DFT results

Within HISS, the (010) surface of In2S3 (Fddd) (10.7 Å film) is found to have a theoretical band gap of 2.28 eV. As measured, bulk In2S3 (I41/amd) has a band gap of 2.12 eV (powder, optical characterisation).